First-principles data

Crystal & Symmetry & System & Functional & Remark & Result & lab value \\
\hline
OSn & - & sheet, +4% in-plane uniaxial strain perpendicular to the shortest lattice vector & WC & - & effective mass of electrons 0.44 m₀ & - \\
cubic K2O3Sn2 & - & +1.6% (111) biaxial strain, out-of-plane dimension fixed & PBEsol & - & mean distance to the closest neighbouring atom 2.295 Å; shortest center-to-vertex distance in the K coordination polyhedron 2.852 Å; longest K–neighbour distance in the first coordination sphere 3.002 Å & - \\
Br2Pb & P42/mnm, No. 136 & - & AM05 & - & volume per atom 38.8 Å3/atom & Br2Pb (Pnma): volume 30.32 Å³/atom (diffraction) \\
Hf3Si3N8 & Imm2 & at 8 GPa & r²SCAN & - & lattice parameter a 5.654 Å; lattice constant b 6.113 Å; unit cell dimension c 8.700 Å; theoretical density 8.082 g cm⁻³; mean distance to the closest neighbouring atom 1.851 Å; shortest center-to-vertex distance in the Hf coordination polyhedron 2.011 Å & - \\
HfO6Sr2Ti & Pmm2, No. 25 & +3% [010]/[100] shear strain & SCAN & doubtful & orientationally averaged effective hole mass (harmonic average) 1.311 m₀ & - \\
Cl2Cu & R-3m, No. 166 & - & PET-OMat-S (machine-learned potential) & doubtful: it includes the strain energy of another functional's geometry & E_f -0.60 eV per atom & Cl2Cu (C2/m): formation enthalpy -220.1 kJ/mol (298 K) \\
ordered Sn0.0625Ge0.0625Si0.875 & P-42m, No. 111 & - & PBE & without LO-TO splitting & highest phonon wavenumber at q = 0 (without LO–TO splitting) 482 1/cm & - \\
nitratine (NNaO3) & R-3c, No. 167 & under 4 GPa pressure & PBEsol & - & effective mass of electrons 2.58 m₀ & - \\
ScLuSe3 & R-3c & - & MACE-MPA-0 (machine-learned potential) & - & E_f -1.50 eV per atom & - \\
CdLi2Pb & Fm-3m, No. 225 & - & LDA & - & E_f -0.33 eV per atom & - \\
CaCuP & P63/mmc & - & PET-OMAD-S (machine-learned potential) & - & volume per atom 17.8 Å3/atom & - \\
gray tin (Sn) & - & - & rev-vdW-DF2 & - & incompressibility 33 GPa & bulk modulus 42.5 GPa (semiconducting form) \\